vdW-DF3-opt2 run on In2Te3 in No. 44 finished: cell volume per atom = 35.9 Å³/atom; vs experimental value: In2Te3 (F-43m): volume 35.18 Å³/atom (diffraction)
r2SCAN+U+rVV10 run on MoBr3 in Pmmn finished: spin magnetic moment μS on the molybdenum atom = 2.25 Bohr magnetons
OFR2 run on YbAgGe in No. 189 finished: spin magnetic moment μS on the ytterbium atom = 0.00 Bohr magnetons; vs experimental value: ordered moment 1.62 μB (for Yb, neutron diffraction)
vdW-DF3-opt2 run on PrNi5 in No. 191 finished: cell volume per atom = 13.9 Å³/atom; vs experimental value: volume 14.17 Å³/atom (diffraction)
vdW-DF3-opt2 run on villiaumite (NaF) (remark: without LO-TO splitting) finished: highest optical phonon frequency at Γ = 252 cm⁻¹; vs experimental value: highest zone-centre phonon 250.5 cm⁻¹
revPBE+D3 run on RbTiO(PO4) in No. 33 finished: compression modulus = 81 GPa
revPBE, Reuss's bound, as under hydrostatic pressure run on Ca(OH)2 in P-3m1 finished: compression modulus = 5 GPa; vs experimental value: bulk modulus 33 GPa
r2SCAN+D3 run on LiNb3O8 in P21/c finished: electronic dielectric constant = 5.19
PBE run on IrGe in No. 62 finished: lattice parameter along the a axis = 5.597 Å, unit cell dimension b = 3.632 Å, c-axis length = 6.321 Å; vs experimental value: a = 5.605, b = 3.484, c = 6.296 Å (orthorhombic MnP-type, Pnma setting, single crystal X-ray diffraction, on the paper's own axes)
r2SCAN+D4 run on MnPSe3 in No. 148 finished: spin magnetic moment μS on the manganese atom = 4.39 Bohr magnetons; vs experimental value: ordered moment 4.74 μB (for Mn, 4.2 K, neutron powder diffraction)
revPBE+D3 run on gamma-Si3N4 in Fd-3m finished: cell volume per atom = 8.2 Å³/atom; vs experimental value: Si3N4 (P63/m): volume 10.40 Å³/atom (295 K, diffraction)
BEEF-vdW run on B2 RhGa finished: lattice parameter along the a axis = 3.053 Å; vs experimental value: a = 3.006 Å (B2)